DFT results

We ran the study of a defect (r2SCAN, against HSE06's band edges) on a H interstitial defect (Hᵢ) in Ba₃Ge₂Te₆ (R3̄c) and found that its defect formation energy E_f (E_F at midgap, most favorable chemical potentials) is 1.67 eV. We ran DFT (r2SCAN) on TiMoAl₂Si₂ (C2) and found that its net magnetization is 0.0 Bohr magnetons per atom. We ran DFT (r2SCAN) on Ta₁₁O₂ (P1) and found that its heat of formation is -0.6 eV atom⁻¹. When Zr₅C₄O (R3̄m) is calculated with DFT (r2SCAN), the net magnetization is 0.0 Bohr magnetons per atom. When NaCaAlTeO6 (R3) is calculated with hybrid DFT (HSE06), the heat of formation is -2.1 eV atom⁻¹. We ran DFT (r2SCAN) on LiFe7Co16Sn7P (R3m) and found that its heat of formation is 0.0 eV atom⁻¹. We ran DFT (r2SCAN) on the (0001) Pb₂Ta₂O₇ surface (R3̄m) and found that its ionization potential (IP) is 4.9 eV. When the (010) HfGa surface (Cmcm) is calculated with DFT-PBEsol, the work function is 3.4 eV. We ran DFT (r2SCAN) on W₆Al₄Ge₃Si₄ (I4/mmm) and found that its shear modulus is 123 GPa and its tensile modulus is 305 GPa. When SeO2 (Pbca) is calculated with r2SCAN+rVV10, the atomic volume is 14 Å³/atom. When SeO2 (P42/mbc) is measured, the volume is 14.75 Å³/atom (286 K, diffraction). When the (112) surface of monticellite (CaMgSiO₄) is calculated with DFT (r2SCAN), the E_surf is 1.4 J m-2. When ScGa₃O₆ (Pna2₁) is calculated with PBE0, the net magnetization is 0.0 Bohr magnetons per atom. When Li₂ZnF₄ (Cmmm) is calculated with DFT (r2SCAN), the heat of formation is -2.9 eV atom⁻¹. When Cs2Ga2TeSe3 (P1) is calculated with DFT (r2SCAN), the heat of formation is -1.1 eV atom⁻¹. We ran a search for surface states (r2SCAN) on SrCa₂O₃ (P3̄m1) and found that its calculated energy depth to which empty surface states extend into the bandgap is 0.55 eV, its calculated extension of filled surface states into the gap from the valence band edge is 0.15 eV and its calculated total extent of surface states into the band gap is 0.70 eV. When CoNiBeAl (F4̄3m) is calculated with DFT (r2SCAN), the shear modulus is 101 GPa and the tensile modulus is 254 GPa.